DFT results

compound	symmetry	system	method	result	experiment
AgInClBr	No. 38	ε = -1.5% along [100], all other strain components zero	HSE06@PBE	calculated band gap 1.75 eV	-
ReMoO6	No. 123	uniaxial strain ∥ [100]: +1%	MACE-MPA-0 (machine-learned potential)	volume 14.1 Å³/atom	-
AgCuMn2As2	No. 6	-	DFT (PBE)	net moment 0.00 μB/atom	-
alpha-aluminium arsenate	-	-	rSCAN	volume 13.7 Å³/atom	volume 13.68 Å³/atom (diffraction)